crystal  symmetry  case  measured  functional  remark  result
hexagonal diamond Si  No. 194  (0001) facet, hydrogen-terminated film, 9.5 Å thick  bulk Si (4-layer polytype, P63/mmc): band gap = 1.2 eV (optical transmission)  SCAN  -  calculated band gap 1.17 eV
intermetallic AlCu  No. 187  (11-20) facet, t_film = 8.3 Å  -  DFT (LDA)  doubtful: it includes the strain energy of another functional's geometry  surface energy 1.29 J/m2